Computed values

LaYAl2O6 (No. 121), uniaxial strain ∥ [001]: -3% by r²SCAN → electron effective mass 0.63 electron masses
LuAl3O6 (R3), -0.8% uniaxial strain along [1-100] by GGA-PBE → calculated smallest direct gap 5.027 eV
ScLuAl2S6 (P21/c) by rVV10 → hole mass (harmonic mean over directions) 0.622 m_e
NaVSe2 (R-3m) by HSE → largest spin moment on one atom 1.843 μB
HfZrV2Si4 (No. 25) by r²SCAN → volume 16 Å³ per atom
GaScO3 (R3m) by GGA-PBEsol (remark: doubtful: the cell is unstable against strain in DFT) → elastic constant C11 247.0 GPa, elastic constant C12 243.1 GPa, elastic constant C13 73.28 GPa, elastic constant C33 278.8 GPa, elastic constant C44 54.10 GPa
InBSb2 (R3m) by GGA-PBE → lattice constant a 4.154 Å, lattice constant c 21.51 Å, density 5.721 g/cm³, mean distance to the nearest neighbour 2.455 Å
MgZnO2 (No. 8), under biaxial strain of -3% in the (001) plane, other dimensions fixed by PBE+D3(BJ) → calculated band gap 1.8 eV; vs experiment: Mg0.5Zn0.5O (alloy): band gap 4.5 eV (film)
14H-SiC, +0.8% biaxial strain parallel to (0001) by Tersoff (force field) → volume 10 Å³ per atom; vs experiment: unstrained SiC (P3m1): volume 10.35 Å³/atom (diffraction)
VMnB3 (No. 63) by GGA-PBE → volume 8 Å³ per atom
ZrGeO4 (No. 115) by PW91 → volume 11 Å³ per atom; vs experiment: ZrGeO4 (I41/a): volume 10.41 Å³/atom (diffraction)
CaSnZn2O4 (C2/m) by SevenNet-l3i5 (machine-learned potential) (remark: without LO-TO splitting) → highest zone-center phonon 450 cm⁻¹